Simulation summary

## strontium orthostannate (P2_1/m, no. 11), at 4 GPa
vdW-DF3-opt1 results
calculated minimum direct energy gap: 2.625 eV
measured: Sr2SnO4 (Cmce) at ambient pressure: optical gap 4.6 eV (roughly, at an unstated temperature, by optical absorption)

## HfSe2Br2 (P-1, no. 2)
DFT-LDA results
formation energy: -1.3 eV/atom

## Cr-Rh-Sn compound CrRh2Sn (I4/mmm, no. 139), +1% uniaxial strain along [110]
HSE03 results
calculated VBM–CBM gap: 0.0 eV

## Ti-Nb-Al compound TiNbAl6 (Cmmm, no. 65)
PBEsol+DMFT results
largest persistent d-electron local moment in the paramagnet: 0.162 μB
maximum short-time (τ = 0) d-shell moment: 1.728 μB
QP mass enhancement: 1.128

## Sr-Mg-In-Zn compound SrMgIn2Zn2 (P-3m1, no. 164)
r2SCAN meta-GGA results
density of states N(E) averaged over approximately EF ± 0.2 eV: 0.357 states/eV per atom
isotropically averaged Drude plasma energy: 4.857 eV
in-plane Drude plasma frequency: 5.061 eV
Drude plasma energy ħω_p along the c axis: 4.421 eV
direction-averaged ρλ: 18.06 10⁻¹⁶ Ω m²
ρλ perpendicular to the c-axis: 16.62 10⁻¹⁶ Ω m²

## indium germanide (In3Ge) (I4/mmm, no. 139)
r2SCAN meta-GGA results
density: 7.145 g/cm^3
nearest-neighbor distance averaged over all atoms: 3.243 angstrom
length of lattice vector a: 4.586 angstrom
cell length c: 9.219 angstrom
⟨dNN⟩ (Ge site, 12-fold coordination): 3.248 angstrom

## CaZnSi2N4 (I-4, no. 82)
PET-MAD-S 1.6 (machine-learned potential) results
lowest optical phonon frequency at Γ (imaginary shown as negative): 178.7 cm⁻¹

## Rb3K3Hg3Te2Se (Imm2, no. 44)
BEEF-vdW results
formation energy: -0.8 eV/atom

## IrPS (P2_13, no. 198)
HSE06 hybrid DFT results
maximum zone-centre phonon frequency ω_max of the modelled cell: 493.3 cm⁻¹

## Ta-Mo compound Ta5Mo3 (P4/mmm, no. 123)
HSE06 hybrid DFT results
calculated VBM–CBM gap: 0.0 eV

## Al6P2AsSb3 (P3m1, no. 156)
vdW-DF-cx results
calculated VBM–CBM gap: 0.4 eV

## 4H-SnS2 (P63mc)
HISS+SOC results
calculated minimum direct energy gap: 2.402 eV
measured: SnS2 (P-3m1): smallest direct gap 2.88 eV (optical measurement)